Computed values

r2SCAN run on NaAsTe2 in R3m finished: V/N = 29.0 Å³ per atom
HSE03 run on Au2BaMg in R-3m finished: V/N = 27.5 Å³ per atom
r2SCAN run on Se4SnSr3 in Pm-3m finished: V/N = 30.2 Å³ per atom
optB88-vdW run on Hf2MgNSc in P4/mmm finished: V/N = 17.8 Å³ per atom
PBEsol+D3 run on AgLaOSe in P4/nmm, -2% [001] uniaxial strain finished: V/N = 18.6 Å³ per atom
r2SCAN+D3(BJ)-ATM run on 2H-CuO2Sc in P63/mmc, -3% [1-100] uniaxial strain finished: V/N = 12.4 Å³ per atom; vs measured: unstrained CuO2Sc (P63/mmc): volume = 12.78 Å³/atom (200 K, diffraction)
r2SCAN run on O6PbRuTe in P312, at a pressure of 5 GPa finished: V/N = 13.6 Å³ per atom
LDA run on AuInTe2 in P1 finished: V/N = 28.1 Å³ per atom
PBEsol run on Ag2GeHgSe2Te2 in Fmm2 finished: V/N = 28.5 Å³ per atom
r2SCAN run on CdIn2SeTe3 in P1 finished: V/N = 34.7 Å³ per atom
r2SCAN+rVV10 run on chalcostibite copper antimony disulphide, -1% [001] uniaxial strain finished: V/N = 20.4 Å³ per atom; vs measured: unstrained CuSbS2 (Pnma): volume = 20.70 Å³/atom (diffraction)
PBEsol run on In5N2PSb2 in Imm2 finished: V/N = 23.3 Å³ per atom
optB88-vdW run on CaBiS2Br in C2/m finished: V/N = 27.9 Å³ per atom
r2SCAN run on Au3Hf2Mg in P4/mmm, at a pressure of 5 GPa finished: V/N = 17.9 Å³ per atom
MACE-MPA-0 (machine-learned potential) run on BeCd3STe3 in P3m1 finished: V/N = 30.9 Å³ per atom
PBEsol run on GeTiO4 in Pmc21 (remark: doubtful: two programs disagree under PBEsol) finished: V/N = 13.4 Å³ per atom